1. TiCa$_{3}$CAs$_{2}$ in #187: SevenNet-l3i5 (machine-learned potential) (remark: not the ground state; without LO-TO splitting) ω$_{max}$(Γ) 476 cm-1
2. FeMgF$_{4}$ in #65: PET-OMat-S (machine-learned potential) (remark: without LO-TO splitting) ω$_{max}$(Γ) 482 cm-1
3. SnPbCs$_{2}$Br$_{6}$ in #225, uniaxial strain ε = +1.6% along [001]: MACE-MPA-0+D3(BJ) (machine-learned potential) mean atomic volume 41.2 Å3/atom
4. Sn2GeSi in R3m, at 1.5 GPa: PBEsol mean atomic volume 27.0 Å3/atom
5. TaAlPb$_{2}$O$_{6}$ in #123, +1% equibiaxial strain in (001): PBE a-axis lattice constant 4.026 Å, cell parameter along the c axis 7.843 Å, calculated density 9.381 g/cc, average nearest-neighbour interatomic distance 2.110 Å, shortest center-to-vertex distance in the Pb coordination polyhedron 2.633 Å, distance from Pb to its farthest first-shell neighbor 3.001 Å
6. Al$_{2}$InScN$_{4}$ in #156, 1.5 GPa: r2SCAN theoretical E$_{g}$^dir 1.983 eV
7. TiZrPb$_{2}$O$_{6}$ in #99: PBE (remark: without LO-TO splitting) ω$_{max}$(Γ) 741 cm-1
8. TiPbSr$_{2}$O$_{6}$ in #123: TPSS direction-averaged hole mass m$_{h}$ (harmonic mean) 0.550 m_0
9. ordered Hf$_{0.5}$Ti$_{0.5}$O$_{2}$ in #119, -0.75% equibiaxial strain in (001): PBE (remark: without LO-TO splitting) ω$_{max}$(Γ) 677 cm-1
10. HfSSe, two-dimensional structure, +0.8% in-plane biaxial strain: PBE E$_{strained}$ − E$_{unstrained}$ 1.403 meV per atom, avg. in-plane σ$_{2D}$ (tension > 0) 0.700 N/m
11. AgRbO in #139: PBEsol mean atomic volume 23.9 Å3/atom [experiment: volume = 23.74 Å³/atom (diffraction)]
12. 27R-SiC, -0.5% equibiaxial strain in (0001): PET-OMat-S (machine-learned potential) E$_{strained}$ − E$_{unstrained}$ 0.952 meV per atom, average in-plane normal stress (+ tensile, − compressive) -2.953 GPa
13. PbCd$_{2}$BeSe$_{4}$ in #25: PET-OMat-S (machine-learned potential) mean atomic volume 28.0 Å3/atom
14. PbSi$_{3}$C$_{3}$Sn in #156: LDA (remark: doubtful) mean density of states in a window of roughly ±0.2 eV centred on E$_{F}$ 0.212 states/eV per atom
15. Ga$_{2}$YLaS$_{6}$ in #123: SevenNet-l3i5 (machine-learned potential) lowest Γ-point phonon frequency excluding acoustic modes (imaginary reported as negative) -163.9 cm-1
16. γ′-Co$_{3}$Ta: LDA mean density of states in a window of roughly ±0.2 eV centred on E$_{F}$ 0.942 states/eV per atom, Fermi-surface average of v$_{F}$ 2.688 10⁵ m/s
17. TiVSi$_{2}$ in #65, at the lattice parameters of HfTiSi$_{2}$: WC (remark: doubtful) Fermi-surface average of v$_{F}$ 2.647 10⁵ m/s
18. HfSi$_{3}$O$_{8}$ in #5, uniaxial [001] strain of +1.6%, laterally clamped: PBE E$_{strained}$ − E$_{unstrained}$ 0.305 meV per atom, σ$_{uniaxial}$ (tensile > 0) 0.607 GPa
19. Ge$_{2}$SnSiO$_{8}$ in #1: PBE theoretical bandgap 3.37 eV
20. ordered Hg$_{0.25}$Zn$_{0.75}$Te in #156: PBE (remark: doubtful: the gap is so narrow that the bands may be inverted) direction-averaged hole mass m$_{h}$ (harmonic mean) 0.105 m_0
21. A-type Lu2O3 in P-3m1, +0.8% uniaxial strain along [0001]: PBE E$_{strained}$ − E$_{unstrained}$ 0.306 meV per atom, σ$_{uniaxial}$ (tensile > 0) 1.139 GPa
22. ordered CdSe$_{0.25}$Te$_{0.75}$ in #156, -2% equibiaxial strain in (0001): PBE0@PBE theoretical E$_{g}$^dir 1.634 eV
23. Fe$_{3}$Pt$_{2}$ in #139: r2SCAN (remark: doubtful: it includes the strain energy of another functional's geometry) E$_{f}$ -0.18 eV atom⁻¹
24. ZnHg$_{2}$Te$_{3}$ in #5, uniaxial strain ε = -0.5% along [100]: PBE distance from Te to its farthest first-shell neighbor 2.762 Å, mean ε$_{trans}$ 0.266 %
25. PdTe$_{2}$, two-dimensional structure: r2SCAN E$_{vac}$ − E$_{VBM}$ 5.34 eV
26. ordered Cd$_{0.5}$Zn$_{0.5}$Te in #156: LDA E$_{f}$ -0.38 eV atom⁻¹
27. GaIn$_{2}$Sb$_{2}$As in #156: SevenNet-0 (machine-learned potential) Voigt–Reuss–Hill shear modulus 13.22 GPa, Young's modulus (Voigt–Reuss–Hill average) 35.60 GPa, c$_{11}$ 55.73 GPa, c$_{12}$ 29.67 GPa, c$_{13}$ 29.26 GPa, c$_{33}$ 61.42 GPa
28. Sn$_{4}$Ni$_{3}$ in #12, -0.8% equibiaxial strain in (010): PBE mean density of states in a window of roughly ±0.2 eV centred on E$_{F}$ 0.458 states/eV per atom, E$_{strained}$ − E$_{unstrained}$ 1.082 meV per atom, average in-plane normal stress (+ tensile, − compressive) -1.222 GPa
29. VMoS$_{2}$Te$_{2}$ in #156, uniaxial strain ε = +0.75% along [1$\bar{1}$00]: PBE+D3(BJ) a-axis lattice constant 3.346 Å, cell parameter along the c axis 12.74 Å, calculated density 6.294 g/cc, average nearest-neighbour interatomic distance 2.485 Å, shortest center-to-vertex distance in the S coordination polyhedron 2.332 Å, distance from S to its farthest first-shell neighbor 2.425 Å
30. rock-salt GeS: r2SCAN E$_{f}$ -0.16 eV atom⁻¹ [experiment: GeS (Pnma): formation enthalpy = -69 kJ/mol (298 K)]
31. ordered Ge$_{0.75}$Si$_{0.25}$ in #186, -1.6% equibiaxial strain in (0001): GFN1-xTB (tight binding) E$_{strained}$ − E$_{unstrained}$ 6.040 meV per atom, average in-plane normal stress (+ tensile, − compressive) -2.613 GPa
32. Cr$_{4}$LiNa$_{2}$O$_{8}$ in #59: PBE+U maximum spin magnetic moment on a single atom 2.850 Bohr magnetons